When the (11-20) surface of MnFe3Co3 in R3m (6.1 Å film) is calculated with r²SCAN, the density of states within about 0.2 eV of the Fermi energy is 0.703 states/eV per atom, the spin polarization near E_F is -62.98 % and the highest spin magnetic moment among all atomic sites is 4.180 Bohr magnetons.

When NaS2Zr in R-3m, No. 166 is calculated with TM, the density of states within about 0.2 eV of the Fermi energy is 0.415 states/eV per atom and the Fermi-surface average of v_F is 4.905 10⁵ m/s.

We ran r²SCAN on neutral Pb on the Cd site (Pb_{Cd}) in CdCl2O2PbSr in Cm, No. 8 (28-atom cell, from the pure elements) and found that its defect formation energy is 0.89 eV.

We ran PBEsol+SOC on Cs2H2SSe in P-1, No. 2 and found that its electron effective mass is 0.36 m₀.

We ran PBEsol on a (100)-oriented surface of CN5Nb4Ta2 in C2/m, No. 12 (11.3 Å film) and found that its surface energy is 2.61 J/m².

When Sn incorporated on the In sublattice (Sn_{In}) in ordered LaAg2In0.5Ga1.5 in P-4m2, No. 115 (1 in 4) is calculated with vdW-DF, the density of states within about 0.4 eV of the Fermi energy is 0.608 states/eV per atom.

We ran r²SCAN on Ti substituting for W in wolframite-type MgWO4 in P2/c (1 in 8) and found that its cell spin magnetic moment is 2 Bohr magnetons and its highest spin magnetic moment among all atomic sites is 0.788 Bohr magnetons.

When FeLiN in Pmn21, No. 31 is calculated with HSE06 (remark: doubtful: it includes the strain energy of another functional's geometry), the formation energy from the elements is 0.12 eV atom⁻¹.

When Mo incorporated on the Rh sublattice (Mo_{Rh}) in IrLa2O2P2Rh in P-4m2, No. 115 (1 in 4) is calculated with PBEsol, the energy of substitution is -0.43 eV.

We ran PBEsol on the (11-20) surface of SrCu2Sn in P63/mmc (8.8 Å film) and found that its calculated band-gap energy is 0.00 eV.

We ran HSE06 on S incorporated on the O sublattice (S_{O}) in BaLu2O4 in I41/amd, No. 141 (1 in 16) and found that its calculated largest E_g near the Fermi energy is 4.333 eV and its calculated occupied-unoccupied gap is 4.333 eV.

We ran LDA on AuPSr in P213, No. 198 and found that its calculated largest E_g near the Fermi energy is 0.471 eV and its calculated occupied-unoccupied gap is 0.471 eV.

Experimentally, bulk Bi2MgO6 (trirutile, P42/mnm) has a band gap of 1.66 eV (powder, UV-Vis diffuse reflectance). When a (001)-oriented surface of trirutile-type Bi2MgO6 (4.9 Å film) is calculated with PBEsol+D3(BJ) (remark: doubtful: the gap is so narrow that the bands may be crossed or inverted), the calculated band-gap energy is 0.06 eV.

When Ge incorporated on the P sublattice (Ge_{P}) in F2O6P2Ti in P-3, No. 147 (1 in 6) is calculated with v2-sregTM (remark: doubtful: the moment doesn't fit the electron count, so bands are partly filled on this k-mesh), the cell spin magnetic moment is 0.777 Bohr magnetons and the highest spin magnetic moment among all atomic sites is 0.049 Bohr magnetons.

We ran HSE06+D3 on SSb2SeTe in Pm, No. 6 and found that its cell volume per atom is 28.6 Å³/atom.

When the (110) surface of V2AgO6 in P-1 (9.9 Å film) is calculated with PBEsol, the EA is 6.54 eV.

We ran MACE-MPA-0 (machine-learned potential) on ordered K0.5Rb0.5Co2Se2 in Cmmm, No. 65 and found that its cell volume per atom is 21.0 Å³/atom.

We ran CHGNet 0.3.0 (machine-learned potential) on the (110) surface of Cu2O3 in Fdd2 (3.7 Å film) and found that its surface energy is 1.10 J/m².

When a neutral O vacancy (V_{O}) in O6RhRuSr2 in R-3, No. 148 (30-atom cell, from the pure elements) is calculated with r²SCAN, the defect formation energy is 3.30 eV.

We ran PET-OMat-S (machine-learned potential) on Rb3K3Cd6AsP5 in P31m and found that its G_VRH is 17.97 GPa, its E_VRH is 44.09 GPa, its ω_max(Γ) of the simulation cell is 301.7 cm⁻¹, its excess enthalpy over a mechanical mixture of P-3m1 RbKCd2P2 and P-3m1 RbKCd2As2 is 1.303 meV atom⁻¹, its Poisson's ratio ν_H in the Hill approximation is 0.227 and its aggregate compressional wave velocity V_P is 3.627 km s⁻¹.

When Sn substituting for Pt in Pt2CuAl in P4/mmm (1 in 16) is calculated with r²SCAN, the density of states within about 0.4 eV of the Fermi energy is 0.271 states/eV per atom.

We ran r²SCAN on a neutral As vacancy (V_{As}) (next to 4 Al) in ordered Ga0.25Al0.75P0.25As0.75 in Pmm2, No. 25 (32-atom cell, from the pure elements) and found that its defect formation energy is 4.60 eV.

When a (11-20)-oriented surface of InO3Sb in R3m, No. 160 (11.9 Å film) is calculated with r²SCAN (remark: doubtful: the cells may differ in a second way, such as a distortion that only some of them made, so their differences needn't come from the stated change), the ionization energy is 6.94 eV.

We ran v2-sregTM on a (100)-oriented surface of GaPtV in I4mm, No. 107 (9.7 Å film) and found that its density of states within about 0.2 eV of the Fermi energy is 0.542 states/eV per atom.